First-principles data

Crystal & experimental value & Functional & Remark & Volume [Å³/atom] \\
\hline
CaCu5-type LaNi$_5$ & volume = 14.42 Å³/atom (diffraction) & LDA & doubtful & 13.2 \\